First-principles data

crystal & space group & method & volume per atom [Å3/atom] & experiment \\
\hline
AsNiO4 & I41md, #109 & r²SCAN & 9.2 & - \\
Cs2IBr3F2 & I4mm & GGA-PBEsol & 34.0 & - \\
MnCo2Ni4Pt intermetallic & Fmm2, #42 & GGA-PBEsol & 11.3 & - \\
BeTlSbCl6 & P3 & rev-vdW-DF2 & 28.1 & - \\
Sc8Ir4ZnIn & C2/m & PET-OMat-S (machine-learned potential) & 19.8 & - \\
AlGaK4Li2P4 & I222, #23 & r²SCAN & 23.0 & - \\
TaW3Nb & Fmm2 & GGA-PBEsol & 16.3 & - \\
Co11Pb5 intermetallic & Pm-3m, #221 & DFT-LDA & 13.7 & - \\
Y2GeCl2 & P-3m1 & rVV10 & 26.5 & - \\
zirconium tantalum niobium germanide (Zr2TaNbGe2) & Immm, #71 & PET-OMAD-S (machine-learned potential) & 18.2 & - \\
nickel oxide (NiO) & P42/mmc, #131 & r²SCAN & 9.6 & NiO (Fm-3m): volume = 9.12 Å³/atom (diffraction) \\
As2OSe2 & C2/m, #12 & rev-vdW-DF2 & 20.9 & - \\